Simulation summary

open-framework Si (Si24)
functional: LDA
calculated minimum direct energy gap: 0.518 eV
measured: smallest direct gap = 1.51 eV (single crystal, optical absorption)

ordered Hf0.5Zr0.5S2 (space group Pmmn)
functional: HSE06@PBE
calculated minimum direct energy gap: 1.761 eV